Cu2InAlO4 [P-31m, #162] was studied in GGA-PBE, where its E_f equals -1.52 eV per atom. Al4PN3 [P-43m] was studied in AM05, where its E_f equals -0.96 eV per atom. cobalt monogermanide [F-43m, #216] was studied in GGA-PBE, where its E_f equals 0.49 eV per atom. Within PBE+U, CaCuFeF6 [P-31c, #163] is found to have an E_f of -2.84 eV per atom. Within GGA-PBE, wurtzite gallium antimonide [P6_3mc, #186] (initially wurtzite) is found to have an E_f of -0.15 eV per atom. In the lab, GaSb (F-43m) shows a formation enthalpy of -41.86 kJ/mol (298 K). Hf6AlC7 [R-3m, #166] was studied in SevenNet-0 (machine-learned potential), where its E_f equals -0.80 eV per atom. Within DFT-LDA, Zr3TiS8 [Amm2, #38] (remark: doubtful: it includes the strain energy of another functional's geometry) is found to have an E_f of -1.40 eV per atom. Al3PAs2 [I-4m2, #119] was studied in PET-MAD-S 1.6 (machine-learned potential), where its E_f equals -0.65 eV per atom. Bi2SbTe3 [P3m1, #156] was studied in PET-MAD-S 1.6 (machine-learned potential) (remark: doubtful: it includes the strain energy of another functional's geometry), where its E_f equals -0.19 eV per atom. Within SevenNet-0 (machine-learned potential), B3Al2Sb5 [Imm2] is found to have an E_f of 0.25 eV per atom. Within PET-OMat-S (machine-learned potential), V2WTa [Fm-3m, #225] is found to have an E_f of -0.01 eV per atom. LiCl [Pm-3m] was studied in vdW-DF, where its E_f equals -1.81 eV per atom. In the lab, LiCl (Fm-3m) shows a formation enthalpy of -408.6 kJ/mol (298 K). magnesium germanium nitride [P-6m2, #187] was studied in WC (remark: doubtful: it includes the strain energy of another functional's geometry), where its E_f equals -0.39 eV per atom. gallium phosphide [R-3m, #166] was studied in MS2, where its E_f equals -0.28 eV per atom. In experiments on GaP (F-43m), the formation enthalpy is -103.2 kJ/mol, or -0.5348 eV/atom (298 K, tin solution calorimetry). V2NbN3 [P-6m2] was studied in GGA-PBE, where its E_f equals -1.08 eV per atom. MgGeP2 [Pna21] was studied in BLYP+D3, where its E_f equals -0.52 eV per atom. Within PET-OMAD-S (machine-learned potential), SnSi2C3 [Imm2, #44] is found to have an E_f of 0.56 eV per atom. Within GGA-PBEsol, Sn3S2Se [P-3m1, #164] is found to have an E_f of -0.45 eV per atom. Pb2Sn2Se3S [I4/mmm, #139] was studied in GGA-PBE, where its E_f equals -0.49 eV per atom. Within MACE-MPA-0 (machine-learned potential), Ga3SbN4 [Amm2, #38] is found to have an E_f of -0.03 eV per atom. Ti5C2N3 [I4/mmm, #139] was studied in PET-OMat-S (machine-learned potential), where its E_f equals -1.45 eV per atom. MgLa2GeO6 [P4/mmm] was studied in GGA-PBEsol, where its E_f equals -2.88 eV per atom. ferruccite (NaBF4) [Cmcm] was studied in PBE+D3(BJ), where its E_f equals -2.96 eV per atom. When it is measured, the formation enthalpy is -1844.7 kJ/mol (298 K). HfZrTi2O8 [Pmmm, #47] was studied in r²SCAN, where its E_f equals -3.46 eV per atom. Within WC, ZrSnSe4 [Cmmm, #65] (remark: doubtful: it includes the strain energy of another functional's geometry) is found to have an E_f of -0.68 eV per atom. Within DFT-LDA, BaNi2As2 [C2/m, #12] is found to have an E_f of -0.70 eV per atom. Within rev-vdW-DF2, Ti3Ge [Pm-3n, #223] (remark: doubtful: it includes the strain energy of another functional's geometry) is found to have an E_f of -0.44 eV per atom. GeSnO4 [P2_1, #4] was studied in GGA-PBE, where its E_f equals -1.45 eV per atom. CaF2-type nickel disilicide was studied in r²SCAN, where its E_f equals -0.35 eV per atom. In experiments on it, the formation enthalpy is -0.325 eV/atom (298 K). Within GGA-PBE, manganese sulfide [Cmc2_1, #36] (remark: doubtful: it includes the strain energy of another functional's geometry) is found to have an E_f of -0.60 eV per atom. In experiments on MnS (Fm-3m), the formation enthalpy is -214 kJ/mol (298 K, thermochemical tables). Within SevenNet-0 (machine-learned potential), BaZnAsF [P4/nmm] is found to have an E_f of -1.91 eV per atom. WReSe4 [P-6m2, #187] was studied in DFT-LDA (remark: doubtful: it includes the strain energy of another functional's geometry), where its E_f equals -0.34 eV per atom.